Task: estimate the MACE-MPA-0 (machine-learned potential) result for Co1 Cr1 Mn2 (P4/mmm) (remark: without LO-TO splitting).
Answer: highest optical phonon frequency at Γ 245 cm^-1

Task: estimate the r²SCAN result for Al1 As2 B4 P3 (Imm2).
Answer: E_f -0.27 eV atom⁻¹

Q: What does PET-MAD-S 1.6 (machine-learned potential) give for ordered AlP0.4As0.6 (C2)?
A: The V/N is 21.9 Å^3/atom.

Q: What does EAM (force field) give for a (11-20)-oriented surface of Mo1 Ta2 Ti6 (P-3) (15.7 Å thin film) (remark: doubtful)?
A: The surface formation energy is 1.60 J m-2.

Q: What does PET-OMat-S (machine-learned potential) give for KAuO2 (potassium aurate) (Cmcm)?
A: The V/N is 20.6 Å^3/atom.
In the lab, KAuO2 (Pmmm) shows a volume of 15.75 Å³/atom (diffraction).

Task: estimate the r²SCAN+rVV10 result for Hf1 Mn2 Pt9 (P4/mmm).
Answer: D(E) averaged from about 0.4 eV below to about 0.4 eV above EF 0.647 states/eV per atom, spin polarization near the Fermi level 19.04 % and maximum site-projected spin moment 4.184 μB

Task: estimate the GGA-PBEsol result for Ge at the Sn position (GeSn) in Ag2 La1 Sn1 (P63/mmc) (1 in every 8 substituted).
Answer: D(E) averaged from about 0.4 eV below to about 0.4 eV above EF 0.613 states/eV per atom

Q: What does GGA-PBEsol give for Mo2RhCo (P4/mmm)?
A: The D(E) averaged from about 0.4 eV below to about 0.4 eV above EF is 0.725 states/eV per atom.